Computed values

compound, space group, system, theory, remark, result, measured
ordered InSe₀.₇₅S₀.₂₅, "P3m1, #156", [11-20]–[0001] shear strain: +4.5%, PBE0@PBE, -, calculated energy band gap 1.82 eV, -
rock-salt ZrN, -, -, AM05, -, average volume per atom 11.8 A^3/atom, volume 11.99 Å³/atom (diffraction)
In2AlN2Sb, P3m1, -, PET-OMat-S (machine-learned potential), -, formation energy from the elements -0.30 eV atom⁻¹, -
Pt₂ZnAg intermetallic, "P4/mmm, #123", -, DFT (PBEsol), -, average volume per atom 14.9 A^3/atom, -
ordered CoNiGe₀.₅Si₁.₅, "Pm, #6", -, optB86b-vdW, -, average volume per atom 12.2 A^3/atom, -
lithium cobalt phosphide LiCo₆P₄, "P-6m2, #187", -, DFT (r2SCAN), -, volumetric mass density 6.696 g/cm^3; average nearest-neighbor distance ⟨dNN⟩ 2.234 Å; cell length a 6.468 Å; cell parameter along the c axis 3.316 Å; avg. NN distance at the Li site (12 neighbors) 2.713 Å, -
CaMgMn₂Bi₄ intermetallic, "Pmm2, #25", 4 GPa, DFT (PBEsol), -, magnetization M 0.00 Bohr magnetons per atom, -
ordered W₀.₂₅Mo₀.₇₅S₁.₅Se₀.₅, "P3m1, #156", -, PET-OMAD-S+D3(BJ) (machine-learned potential), -, average volume per atom 16.9 A^3/atom, -
Y₂GeO₅, "C2/c, #15", +1.6% equibiaxial strain in (001), HSE06@PBE, -, calculated energy band gap 5.64 eV, -
CsLiPb2Br6, P4/mmm, -, DFT (PBEsol), -, average volume per atom 40.1 A^3/atom, -
Hg3AsSe4I, -, "sheet, +2% biaxial strain in its plane", HSE06@PBE, -, calculated energy band gap 2.66 eV, -
Fe₃CoPtNi intermetallic, "P3m1, #156", -0.75% equibiaxial strain in (0001), DFT-LDA, -, electronic density of states near the Fermi level (within about 0.2 eV) 1.180 states/eV per atom; maximum local spin moment 2.377 μ_B; strain energy per atom 1.698 meV/atom; direction-averaged in-plane stress σip (positive for tension) -3.222 GPa, -
W3MoS8, P-6m2, -, rev-vdW-DF2, doubtful: it includes the strain energy of another functional's geometry, formation energy from the elements -0.98 eV atom⁻¹, -
gallium telluride Ga₂Te₃, -, "two-dimensional crystal, using the In₂Te₃ cell parameters", DFT (PBEsol), -, average nearest-neighbor distance ⟨dNN⟩ 2.811 Å; thickness between the outermost atoms 6.338 Å; avg. NN distance at the Ga site (6 neighbors) 2.898 Å, -
Zn₂Sb₂Te₅, "P-3m1, #164", -, PBE+D3(BJ), -, formation energy from the elements -0.15 eV atom⁻¹, -
CoFe intermetallic, "R-3m, #166", -, DFT (PBE), -, magnetization M 1.95 Bohr magnetons per atom, "CoFe (CsCl type (B2), Pm-3m): saturation moment per atom 2.35 μB (atomically ordered)"
GaAlN2, P3m1, -, GW (G₀W₀@LDA), -, calculated energy band gap 4.13 eV, -
nickel chromium oxide Ni₆CrO₈, "R-3m, #166", -, PBE+U, -, average volume per atom 9.9 A^3/atom, -
Al4As3Sb, Cm, -0.5% biaxial strain in the (010) plane, DFT (PBE), -, electron effective mass 0.11 mₑ, -
RbCu3S2, C2/m, -, DFT (PBEsol), -, volumetric mass density 5.244 g/cm^3; average nearest-neighbor distance ⟨dNN⟩ 2.424 Å; cell length a 14.43 Å; length of lattice vector b 3.846 Å; cell parameter along the c axis 8.374 Å; conventional-cell β 111.9 degrees, "a = 14.813, b = 3.941, c = 8.364 Å (single crystal, 294 K, single-crystal diffraction, on the paper's own axes)"
ordered PdGe₀.₅Si₀.₅, "Pmn2₁, #31", "+1.5% [001] uniaxial strain, lateral dimensions fixed", DFT (PBEsol), -, electronic density of states near the Fermi level (within about 0.2 eV) 0.265 states/eV per atom; strain energy per atom 2.049 meV/atom; uniaxial stress σ (positive in tension) 3.225 GPa, -
ordered Ba₀.₅Sr₀.₅TiO₃, "P4/mmm, #123", -, DFT (r2SCAN), -, electron effective mass 0.62 mₑ, -
Cu2Co3Ni3, P4mm, -, EAM (force field), -, average volume per atom 11.2 A^3/atom, -
alpha-SnS, -, -0.5% strain applied along the [001] axis, rev-vdW-DF2, -, mh* (harmonic average over directions) 0.277 mₑ; strain energy per atom 0.058 meV/atom; uniaxial stress σ (positive in tension) -0.106 GPa, "unstrained SnS (orthorhombic, Pnma): hole mass 0.95 m_e (density-of-states)"